First-principles data

compound; space group; system; functional; remark; calculated band gap [eV]; measured
Hg6Mg2Sr; Immm; on the lattice of SrMg2Zn6; HSE06; -; 0.00; -
C2Nb4SnZn; P-6m2; -; GGA-PBEsol; -; 0.00; -
Bi2Sb4SeTe8; P3m1; +2.25% shear strain between [1-100] and [11-20]; PBE0; -; 0.96; -
Al2InMgZn; I4mm; -; HSE06; -; 0.00; -
ordered YSc0.5In0.5N2; I-4m2; -; HSE06; -; 1.79; -
rutile niobium dioxide; -; -; HISS+SOC; -; 0.00; NbO2 (I41/a): band gap = 0.88 eV
TaNbN2; Imm2; -1% biaxial strain in the (001) plane; HSE06@PBE; -; 0.80; -
CoGeNi3Si; P-6m2; -; HSE06; -; 0.00; -
InO4ScZn; R3m; +2% biaxial strain in the (0001) plane; WC; -; 1.69; -
vanadium tetraphosphide; C2/c; -; HSE06; -; 0.00; -
Bi2Se2Te; I4/mmm; -; HSEsol; -; 0.00; Bi2Se2Te (alloy, R-3m): band gap = 0.25 eV (ARPES at 10-80 K)
Ca2Sb2SeSr2; I4/mmm; -; r²SCAN; -; 1.12; -
CrInPt2; P4/mmm; +2.4% biaxial strain in the (001) plane, other dimensions held; LDA; -; 0.00; -
HgRhSi2; P4/nmm; -; r²SCAN; -; 0.00; -
ruthenium monosilicide; P63/mmc; -; GW (G0W0@PBEsol); -; 0.00; RuSi (P213): band gap = 0.26 eV (electrical transport)
Hg3Zn2S5; I-4m2; on the lattice of Cd3Zn2S5; LAK; -; 0.85; -
HfCo2NiSi5; P3m1; -; SOGGA; -; 0.00; -
Al2Cu4NiTi; Pmmm; -2% biaxial strain in the (010) plane; HSE06; -; 0.00; -
hexagonal niobium disilicide; -; -; rSCAN; -; 0.00; band gap = 0 eV (a metal, no gap)
ordered Mg0.5Cd0.5Te0.25Se0.75; Fmm2; -; HSE06; -; 2.26; -
C12H12Br4CuN2; P-1; -0.8% biaxial strain in the (100) plane; HSE06+D3(BJ); doubtful: a missing or small moment may come from starting with too little spin, or none; 0.00; -
Cu3NS4; I-42m; -; GGA-PBEsol; -; 0.00; -
GaN6Sc5; C2/m; +1% biaxial strain in the (001) plane; GGA-PBEsol; -; 0.31; -
TaV2Si6; C222; at 5 GPa; GGA-PBEsol; -; 0.00; -
Au2Bi2In; P21/m; -1.6% biaxial strain in the (100) plane; GGA-PBEsol; -; 0.00; -
magnesium hexafluorotitanate; Fm-3m; -; LDA+U; -; 4.47; -
W2Re2S7Te; Pm; -; HSE06+D3(BJ); -; 0.00; -
FeGaMnW; P-43m; -; AM05; -; 0.00; -
ordered CGe0.5Si0.5; R3m; -1% biaxial strain in the (0001) plane; GFN1-xTB (tight binding); -; 0.00; -
KNi2S2; I4/mmm; -; HSE06; doubtful: it relaxed to a cell whose proportions differ from the given one's by over 8%; 0.00; band gap = 0 eV (a metal, no gap)
Ag4Au4Cu; I-42m; -; HSEsol; -; 0.00; -
C4HfTaV2; C2/m; +1.5% uniaxial strain along [100]; r²SCAN; -; 0.00; -